LAK run on La10OSe14 in I41/acd finished: cell parameter a = 16.221 Å, unit cell dimension c = 21.530 Å; vs experiment: a = 15.888, c = 21.014 Å (153 K, diffraction)
B3LYP run on hexagonal Zn₂Mo₃O₈ in P6₃mc finished: cell parameter a = 5.809 Å, unit cell dimension c = 10.043 Å; vs experiment: a = 5.759, c = 9.903 Å (diffraction)
revTPSS run on BeAlSiO4(OH) in P21/c finished: cell parameter a = 4.655 Å, length of lattice vector b = 14.395 Å, unit cell dimension c = 4.801 Å, β angle = 100.24 degrees; vs experiment: c = 4.633 Å (euclase, monoclinic, single crystal, 300 K, P21/a setting, single-crystal XRD, on the paper's own axes)
PBE+D3 run on FeSi-type MnSi finished: cell parameter a = 4.472 Å; vs experiment: a = 4.559 Å (B20, polycrystal, XRD Rietveld refinement)
B3LYP run on perovskite KCuF₃ in I4/mcm finished: cell parameter a = 6.003 Å, unit cell dimension c = 7.879 Å; vs experiment: a = 5.855, c = 7.85 Å (tetragonal distorted perovskite, 298 K, larger tetragonal cell, X-ray powder diffraction)
DFT-LDA run on orthorhombic K₂O₂ in Cmce finished: cell parameter a = 6.501 Å, length of lattice vector b = 6.747 Å, unit cell dimension c = 6.295 Å; vs experiment: a = 6.736, b = 7.001, c = 6.479 Å (diffraction, on the paper's own axes)
DFT-LDA run on cubic Ba₄Ag₃Ge₂₀ in Pm3̄n finished: cell parameter a = 10.689 Å; vs experiment: a = 10.847 Å (clathrate type I, 298 K)
BEEF-vdW run on Cu3SbSe4 in I-42m finished: cell parameter a = 5.783 Å, unit cell dimension c = 11.534 Å; vs experiment: a = 5.65, c = 11.24 Å (polycrystal, 97.8% dense, powder XRD)